Simulation summary

With HSE06@PBE, we obtain for Bi₆Te₅Se (space group No. 156) (+2% uniaxial strain along [1-100]) (remark: doubtful: the gap is so narrow that the bands may be crossed or inverted) a calculated VBM–CBM gap of 0.09 eV.

With PBEsol, we obtain for TiWGe (space group P-62m) an enthalpy of formation of -0.31 eV/atom.

With PBEsol, we obtain for Al₂Au₂Pr (space group No. 129) (-0.75% biaxial strain in the (110) plane) a maximum spin magnetic moment on a single atom of 2.018 μ_B and a mean biaxial stress (tension positive) of -1.352 GPa.

With HSE06@PBE, we obtain for ordered CdSe₀.₅Te₀.₅ (space group No. 31) (+6.75% shear strain between [001] and [100]) a calculated VBM–CBM gap of 0.96 eV.

With CHGNet 0.3.0 (machine-learned potential), we obtain for La4B2N5 (space group C2/m) (+1.6% uniaxial strain along [100]) a cell volume per atom of 15.2 Å^3/atom.

With PBE, we obtain for KNbO3 (space group Amm2) (started as Amm2) a cell volume per atom of 13.4 Å^3/atom. In experiments on it, the volume is 12.94 Å³/atom (diffraction).

With PBEsol, we obtain for SnGeSeTe (space group No. 99) a cell volume per atom of 26.9 Å^3/atom.

With PBE, we obtain for ZnHfO3 (space group R3c) a CBM effective mass of 0.39 m_0.

With r²SCAN+rVV10, we obtain for Nb2S3Te (space group P3m1) an enthalpy of formation of -1.07 eV/atom.

Calculations on CdSiN₂ (space group No. 8) (on the lattice of MnSiN2) with LDA yield a calculated VBM–CBM gap of 0.38 eV.

With RPBE, we obtain for NbZr3N4 (space group Cmmm) (+6.75% shear strain between [001] and [100]) a mean density of states in a window of roughly ±0.2 eV centred on EF of 0.399 states/eV per atom.

Calculations on Cr₂NbHf₂C₅ (space group No. 160) (spins ferromagnetic) with PBE yield a mean density of states in a window of roughly ±0.4 eV centred on EF of 0.415 states/eV per atom, a spin polarization near the Fermi level of 30.48 % and a maximum spin magnetic moment on a single atom of 1.562 μ_B.